Computed values

triclinic K2PbSSe (P-1), neutral Se monovacancy (VSe), 30-atom host supercell, chemical potentials taken from the elemental phases / LDA (remark: doubtful: it includes the strain energy of another functional's geometry) / defect formation energy: 2.38 eV
rhombohedral La2IrAg (R-3m), (11-20) surface plane, thickness t = 4.2 Å / r²SCAN / mean distance to the nearest neighbour: 2.776 Å / distance between the film's outermost nuclei: 2.888 Å / shortest distance between two atoms: 2.656 Å
Cd5ZnS2Se4 (P31m), neutral S-on-Cd antisite (next to 1 S and 3 Se), 36-atom cell, from the pure elements / r²SCAN / defect formation energy: 3.71 eV
tetragonal Y2Sc2In2O (I4/mmm) / r²SCAN / volume: 22.5 Å³ per atom
Sr3Ca2Al5Sn (P-6m2), neutral Sr vacancy (5-fold site), 33-atom cell, from the pure elements / PBEsol / defect formation energy: 2.32 eV
cubic ZrTiMoIr (F-43m), Hf dopant on a Ti site (HfTi), on 1 of 8 sublattice sites / r²SCAN / density of states within about 0.4 eV of the Fermi level: 0.734 states/eV per atom
trigonal Zn6TeS5 (P31m) / PET-OMAD-S (machine-learned potential) / energy of formation: -0.73 eV per atom
B5N4As (Imm2) / PBEsol / energy of formation: -0.63 eV per atom
tetragonal PtPd5Ag4 (P4/mmm), neutral Pt monovacancy (VPt), 40 atoms per supercell / PBEsol / density of states within about 0.4 eV of the Fermi level: 0.774 states/eV per atom
TiWCo4 (P-6m2), V substituting for Ti, 1 in 6 / PBEsol / density of states within about 0.4 eV of the Fermi level: 1.466 states/eV per atom / spin polarisation near the Fermi level: -3.51 % / net spin moment of the cell: 7.676 μB / largest spin moment on one atom: 0.501 μB
trigonal HgB2C8N8 (P-3m1), isolated sheet, 2-layer stack / HSE12+SOC / ionization potential: 10.97 eV
monoclinic ScHf2NbO8 (C2), F dopant on an O site (FO) (4-fold site), on 1 of 16 sublattice sites / DSH (remark: doubtful: the result may have an error that comes from the set-up or the analysis) / largest spin moment on one atom: 0.572 μB
tetragonal Pd4Cu3As (I4/mmm), Ge dopant on an As site (GeAs), on 1 of 4 sublattice sites / PBEsol / density of states within about 0.4 eV of the Fermi level: 0.401 states/eV per atom
monoclinic Pt5P2 (C2/c), Ni dopant on a Pt site (NiPt) (site 3 of 3), 10% Ni doping / LDA / density of states within about 0.4 eV of the Fermi level: 0.466 states/eV per atom
AlB2-type YB2, Re dopant on an Y site (ReY), on 1 of 18 sublattice sites / PBEsol+SOC / density of states within about 0.4 eV of the Fermi level: 0.306 states/eV per atom
1T-TiTe2 / mBEEF / density of states within about 0.4 eV of the Fermi level: 0.455 states/eV per atom
Ga5AlP5Sb (Pmm2), neutral Ga-on-P antisite (site 2 of 5), 24-atom cell / r²SCAN (remark: doubtful) / net spin moment of the cell: 0.403 μB / largest spin moment on one atom: 0.079 μB
TaMnTe2, neutral Mn vacancy in a sheet, 32-atom cell, from the pure elements / MACE-MPA-0 (machine-learned potential) / defect formation energy: 0.26 eV
LaAs2 (P21/c) / PET-MAD-S 1.6+D3(BJ) (machine-learned potential) / volume: 25.0 Å³ per atom [observed: LaAs2 (Cc): volume 24.90 Å³/atom (295 K, diffraction)]
tetragonal Mg2TiGa (P4/mmm) / LDA / density of states within about 0.4 eV of the Fermi level: 0.547 states/eV per atom
Ti6Bi2P, thin (10-10)-oriented layer, roughly 12 angstroms thick, using the ordered phase's crystallographic axes / PBEsol (remark: doubtful: the average over energy may be far from the value at the Fermi level itself, and can even change the other way) / density of states within about 0.2 eV of the Fermi level: 0.879 states/eV per atom
tetragonal Mg5Zn (P4/mmm), (110) surface plane, thickness t = 4.5 Å / PBEsol / theoretical band gap: 0.00 eV
trigonal Mg3Y2Au4 (P-3m1), (10-10) surface plane, thickness t = 8.2 Å / PBEsol / work function: 3.33 eV
monoclinic PbSnSTe (C2/m) / r²SCAN (remark: doubtful: the cell's symmetry or starting geometry may have kept it from a lower structure) / volume: 29.3 Å³ per atom
CrPt5 (P4/mmm), (101) surface, 10.6 Å film / HSE06 / density of states within about 0.2 eV of the Fermi level: 0.597 states/eV per atom / spin polarisation near the Fermi level: 33.93 % / largest spin moment on one atom: 3.550 μB
monoclinic Sc4InSe6 (P21/m), Pb dopant on an In site (PbIn), on 1 of 4 sublattice sites / r²SCAN / substitution energy: -0.09 eV
monoclinic ordered Cs0.25Rb0.25K0.5Cl (P2/m), neutral native Cl interstitial (Cl_{i}), 32 atoms per supercell / PBEsol / net spin moment of the cell: 1 μB / largest spin moment on one atom: 0.444 μB
orthorhombic Zr3AuC (Cmcm) / r²SCAN / volume: 18.1 Å³ per atom
A15 Mo3Al (Pm-3n), Pd substituting for Mo, 1 in 24 / HSE06 / substitution energy: 1.05 eV
YMn2Ga4 (I4/mmm), (101) surface, 12.1 Å film / HSEsol / net moment: 1.07 μB per atom
tetragonal La2AgCu3Al4 (P-4m2), neutral Cu antisite on the Al site (CuAl) (site 3 of 3), 30 atoms per supercell / PBEsol / density of states within about 0.4 eV of the Fermi level: 0.645 states/eV per atom
MgBe2N2 (P-3m1), (10-11) surface, 13.6 Å film / HISS / electron affinity: 0.85 eV